HfNi₂Si₂ (No. 139) by LDA → density of states within about 0.2 eV of the Fermi level 0.509 states/eV per atom
wurtzite ZnS (P63mc), +1.5% biaxial strain in the (0001) plane by PET-OMAD-S (machine-learned potential) → energy relative to the unstrained cell 3.987 meV/atom, mean in-plane stress, positive in tension 2.179 GPa
antifluorite Be₂C, at 15 GPa by GW (G0W0@PBE) → theoretical band gap 2.01 eV
KLiTe (No. 129), +1% uniaxial strain along [001] by PET-OMat-S (machine-learned potential) → volume 30.6 Å³/atom [measured: unstrained KLiTe (P4/nmm): volume = 30.12 Å³/atom (diffraction)]
Pb₂SnS₂Se (No. 139), +1.5% biaxial strain in the (001) plane by PET-OMat-S (machine-learned potential) → energy relative to the unstrained cell 4.663 meV/atom, mean in-plane stress, positive in tension 1.758 GPa
RbO3Cl (R3m) by PBEsol → shear modulus (Hill average) 9.75 GPa, Young's modulus (Hill average) 24.43 GPa, elastic constant C11 38.89 GPa, elastic constant C12 12.95 GPa, elastic constant C13 12.11 GPa
AlB2-type NbB₂ (No. 191) by PBEsol → volume 9.1 Å³/atom
cubic CsK₂Sb by AM05 → formation energy -0.51 eV/atom
rocksalt CaTe (No. 225), at 0.5 GPa by PBEsol → elastic constant C44 18.77 GPa, Poisson's ratio (Hill average) 0.245, longitudinal speed of sound in a polycrystal 4.147 km/s, transverse speed of sound in a polycrystal 2.411 km/s, elastic Debye temperature 254.2 K
MoVN₂ (No. 187) by PBEsol → density 7.990 g/cm³, mean distance to the nearest neighbour 2.083 Å, lattice constant a 2.828 Å, lattice constant c 5.247 Å, mean distance from the Mo site to its 6 nearest neighbours 2.119 Å
Mo₃Al (No. 221), on the lattice of Mo3Ni by PBE → density of states within about 0.2 eV of the Fermi level 0.760 states/eV per atom, mean Fermi velocity 4.585 10⁵ m/s
NaBi (No. 123) by r²SCAN → mean Fermi velocity 11.08 10⁵ m/s